DFT results

Formula  Space group  Case  Theory  Remark  Result  measured
Co1 Fe2 Pb1  F-43m, No. 216  -  PBEsol  -  magnetic moment 1.40 μ_B/atom  -
Pt1 Rh1 Ti1  P6<sub>3</sub>/mmc, No. 194  -  PBEsol  -  ΔH<sub>f</sub> -0.81 eV/atom  -
niobium diselenide  P6<sub>3</sub>/mmc, No. 194  -  HSE06  -  average DOS within approximately ±0.2 eV of the Fermi level 0.540 states/eV per atom  -
PbS2  I4/mcm  -  PBEsol  -  single-crystal elastic constant C44 29.91 GPa; Hill-averaged Poisson ratio 0.319; longitudinal sound velocity v<sub>l</sub> (polycrystalline) 3.770 km/s; polycrystalline transverse sound velocity 1.942 km/s; Debye temperature from elastic constants 228.1 K  -
Mg1 Rh2 Zn1 Zr2  Imma, No. 74  -  r2SCAN  -  average DOS within approximately ±0.4 eV of the Fermi level 0.593 states/eV per atom; frequency of the highest optical mode at Γ in the computed cell 325.6 cm^-1; formation energy referenced to the P4/nmm phases of MgZrRh and ZnZrRh 5.252 meV atom⁻¹  -
Ag3 Cu2 In1  P-6m2, No. 187  -  LDA  -  average volume per atom 15.4 A^3/atom  -
Hf1 N2 V1  P-6, No. 174  -  HSE06  -  theoretical VBM–CBM gap 0.00 eV  -
indium antimonide  -  -  r2SCAN  doubtful: the gap is so narrow that the bands may be crossed or inverted  theoretical VBM–CBM gap 0.02 eV  band gap = 0.18 eV (cubic, 300 K)
Al2 S1 Si2 Te1  P2/m, No. 10  -  r²SCAN+rVV10  doubtful  electron effective mass 0.41 m0  -
In3 N2  R-3m, No. 166  -  LAK  -  theoretical VBM–CBM gap 0.00 eV  -
wurtzite CdSe  P63mc  -  r2SCAN  -  average volume per atom 28.9 A^3/atom  volume = 28.05 Å³/atom (diffraction)
Ba1 O4  C2/c, No. 15  -  MACE-MPA-0 (machine-learned potential)  -  shear modulus (VRH average) 18.46 GPa; E<sub>VRH</sub> 49.45 GPa; Hill-averaged Poisson ratio 0.339; longitudinal sound velocity v<sub>l</sub> (polycrystalline) 4.138 km/s; polycrystalline transverse sound velocity 2.042 km/s; Debye temperature from elastic constants 276.1 K  -
NbPt2S3Se3  Cm  -  rVV10  -  average volume per atom 21.6 A^3/atom  -
LiBeAs  P4/nmm  -1.5% biaxial strain in the (100) plane  r²SCAN+D3(BJ)  -  total energy per atom referenced to zero strain 3.305 meV atom⁻¹; average in-plane normal stress (+ tensile, − compressive) -2.561 GPa  -
As2 B1 Rb3  C2/c, No. 15  P = 1.5 GPa  PBEsol  -  lowest zone-centre optic mode frequency (negative when imaginary) 46.01 cm^-1  -
Ca2 O1 Sn1 Sr1  P4/mmm, No. 123  -  LDA  doubtful: the cell and its end members may not have kept one structure  formation energy referenced to the Pm-3m phases of Ca<sub>3</sub>SnO and Sr<sub>3</sub>SnO 25.73 meV atom⁻¹  -
Cd6 S1 Se2 Te3  P3m1, No. 156  -  Stillinger-Weber (force field)  without LO-TO splitting  highest optical phonon frequency at Γ 342 cm^-1  -
Co1 Ga1 Ru1 Ti1  F-43m, No. 216  P = 8 GPa  HSE06  -  average volume per atom 12.5 A^3/atom  -
Cd1 Cu2 Pb1 S2 Se2  C2, No. 5  -  PET-OMAD-S (machine-learned potential)  -  average volume per atom 23.1 A^3/atom  -
Ge1 Ir1 Pt1  F-43m, No. 216  -  r2SCAN  -  average volume per atom 16.0 A^3/atom  -
Cl1 Cs2 I3 Sr1  Immm, No. 71  -  PET-MAD-S 1.6 (machine-learned potential)  -  bulk modulus K 12 GPa  -
Se1 Te2  R3m, No. 160  P = 1 GPa  rev-vdW-DF2  without LO-TO splitting  highest optical phonon frequency at Γ 197 cm^-1  -
Al3 P2 Sb1  I-4m2, No. 119  uniaxial [001] strain of +2%  PBEsol  -  lowest zone-centre optic mode frequency (negative when imaginary) 78.57 cm^-1; direction-averaged lattice contribution to the thermal conductivity at room temperature 26.03 W/mK; κ<sub>L</sub> perpendicular to c at room temperature 30.33 W/mK; isotopically pure lattice thermal conductivity κ<sub>pure</sub> at room temperature, averaged over x, y and z 26.35 W/mK  -
Ag2 Ca2 F2 Se1 Te1  P4mm, No. 99  in the unit cell of Sr<sub>2</sub>Ag<sub>2</sub>SeTeF<sub>2</sub>  HSE06  -  theoretical lowest direct band-gap energy E<sub>dir</sub> 1.528 eV  -
Ba1 Ca2 O2 Sr1 Te2  P3m1, No. 156  biaxially strained by +2.4% in the (0001) plane  mTASK  -  theoretical VBM–CBM gap 4.74 eV  -
tetragonal lead titanate  P4mm, No. 99  uniaxial [100] strain of -2.4%  r2SCAN  doubtful: two programs disagree under PBEsol  c lattice constant 4.546 angstrom  unstrained PbTiO3 (tetragonal, P4mm): a = 3.904, c = 4.151 Å
Ba2AlGa3O8  P1  -  HSE06  -  Debye temperature from elastic constants 370.3 K  -
BaSrAu2Ga2Sn4  Amm2  -  rMS-RPBEl  doubtful  average DOS within approximately ±0.2 eV of the Fermi level 0.361 states/eV per atom  -
hexagonal GeSb4Te7  P-3m1  +2.4% uniaxial strain along [1-100], other dimensions held  rVV10  -  total energy per atom referenced to zero strain 4.305 meV atom⁻¹; longitudinal stress in uniaxial tension (+) or compression (−) 1.692 GPa  -
Au4 Pd1 Sr1  Amm2, No. 38  -  LDA  -  average DOS within approximately ±0.4 eV of the Fermi level 0.270 states/eV per atom  -
Mg3 Se4 Zn1  R-3m, No. 166  -  BEEF-vdW  -  average volume per atom 20.8 A^3/atom  -
Ni1 Pt1 Ta3  Fmm2, No. 42  -  HSE06  -  average volume per atom 16.0 A^3/atom  -